Simulation summary

## Ge1 Na4 Sn1 Zn2 [Amm2, orthorhombic]
r2SCAN results
interband ε2 (3 eV): 13
interband ε2 (5 eV): 4.2

## Ba3 Ge2 Ni1 O8 [P-3m1, trigonal]
r2SCAN+U results
energy above hull: 31 meV/atom
density: 5.93 g/cm³

## Ga2 Rh1 Sn1 [Cmcm, orthorhombic]
r2SCAN results
electrons per atom (filled shells, Rh 4d): 8.4
band centre from the Fermi level (filled shells, Rh 4d): -3.09 eV
electrons per atom (filled shells, Ga 4s): 1.1
band centre from the Fermi level (filled shells, Ga 4s): -6.52 eV
electrons per atom (filled shells, Ga 4p): 2.1
band centre from the Fermi level (filled shells, Ga 4p): -4.05 eV

## La2 Rh1 Se1 [R-3m, rhombohedral]
r2SCAN+rVV10 results
resistivity times mean free path along worst axis: 20.6 ×10⁻¹⁶ Ω m²

## Cl6 Ga2 Zn1 [C2/c, monoclinic]
r2SCAN+rVV10 results
distance to the next valence band: 0.11 eV

## Ba3 In4 Sn2 [C2/m, monoclinic]
r2SCAN results
elastic constant (C44): 24.1 GPa
elastic constant (C55): 17.0 GPa
elastic constant (C66): 29.7 GPa
elastic constant (C15): -9.5 GPa
elastic constant (C25): -2.1 GPa
elastic constant (C35): -10.9 GPa

## Cu1 Sn3 Sr3 [C2/m, monoclinic]
r2SCAN results
mean Bader charge (Sr): 1.34 e
mean Bader charge (Cu): -0.47 e
mean Bader charge (Sn): -1.18 e

## Ni2 O12 Ru1 Sr6 [C2/m, monoclinic]
HSE06 results
sizes of the largest moments within atomic spheres (Ru): 1.60 μB
sizes of the largest moments within atomic spheres (Ni): 0.88 μB
sizes of the largest moments within atomic spheres (O): 0.18 μB

## Nb12 Sn1 Zn3 [Pmmm, orthorhombic]
r2SCAN results
resistivity times mean free path along worst axis: 15.9 ×10⁻¹⁶ Ω m²

## Be13 Y1 [Fm-3c, cubic]
r2SCAN results
remark: metallic, and in good metals electrons carry most of the heat
bulk over shear modulus: 0.86
longitudinal sound speed: 10.6 km/s
transverse sound speed: 7.15 km/s
mean sound speed: 7.80 km/s
Debye temperature: 1098 K
minimum lattice thermal conductivity: 3.1 W/(m K)

## Mn2 Nb1 Ni3 O24 P6 [P1, triclinic]
r2SCAN+U results
shear modulus: 43.2 GPa
Young's modulus: 114 GPa
Poisson ratio: 0.32
density: 3.63 g/cm³
hydrostatic bulk modulus: 106 GPa
universal anisotropy index: 0.56

## ordered CaMg0.8Zn0.2 [P4/mmm, tetragonal]
r2SCAN results
states at the Fermi level per eV per atom of its element (Ca 3d): 0.79
states at the Fermi level per eV per atom of its element (Zn 3d): 0.005

## γ-sodium molybdate
r2SCAN shifted to the HSE06 gap results
refractive index at 589 nm (along a): 1.80
refractive index at 589 nm (along b): 1.86
refractive index at 589 nm (along c): 1.79
experiment: Na2MoO4 (Fd-3m): refractive index = 1.714 (powder, at 589 nm, grain immersion)

## Bi1 La1 Rh2 [R-3m, rhombohedral]
r2SCAN results
states at the Fermi level: 0.70 per eV per atom

## Nb1 Ti2 Zn1 [P4/mmm, tetragonal]
r2SCAN results
wavelength (dip in reflectance): 660 nm
reflectance (dip in reflectance): 52 %

## Sc2 Sr1 Zn9 [R-3m, rhombohedral]
r2SCAN results
permittivity at 633 nm (ε1): -4.3
permittivity at 633 nm (ε2): 9.3

## Ga1 In2 Ru2 [P4/mbm, tetragonal]
r2SCAN results
elastic constant (C11): 224 GPa
elastic constant (C12): 141 GPa
elastic constant (C13): 107 GPa
elastic constant (C33): 213 GPa
elastic constant (C44): 70.7 GPa
elastic constant (C66): 76.1 GPa

## KSrCrO4 [Pnma]
HSE06 results
calculated band gap: 2.09 eV

## O15 Pd4 Sr7 [Pc, monoclinic]
r2SCAN results
gap slope with pressure: 8.7 meV/GPa
calculated gap slope with log volume: -0.92 eV
calculated least direct gap slope with log volume: -0.65 eV
hydrostatic bulk modulus: 106 GPa

## Ag1 Ba1 In1 Sn2 [I4mm, tetragonal]
r2SCAN results
shear modulus: 17.9 GPa
Young's modulus: 47.9 GPa
Poisson ratio: 0.34
density: 6.91 g/cm³
hydrostatic bulk modulus: 48.7 GPa
universal anisotropy index: 0.75

## potassium germanide (KGe) [I4_1/acd, tetragonal]
r2SCAN results
shear modulus: 11.0 GPa
Young's modulus: 27.3 GPa
Poisson ratio: 0.24
density: 2.97 g/cm³
hydrostatic bulk modulus: 17.6 GPa
universal anisotropy index: 0.03
experiment: KGe (cubic, P-43n): density = 2.78 g/cm³

## fresnoite-type Ba2VSi2O8
r2SCAN+U results
electrons per atom (filled shells, O 2p): 5.1
band centre from the valence band top (filled shells, O 2p): -3.88 eV

## Ba4Pd2Ag5 [P2/m]
r2SCAN results
reflectance (450 nm): 43 %
reflectance (550 nm): 45 %
reflectance (633 nm): 46 %
reflectance (650 nm): 47 %

## Ag5Zn2Ga12 [C2/m]
r2SCAN results
resistivity times mean free path along worst axis: 23.4 ×10⁻¹⁶ Ω m²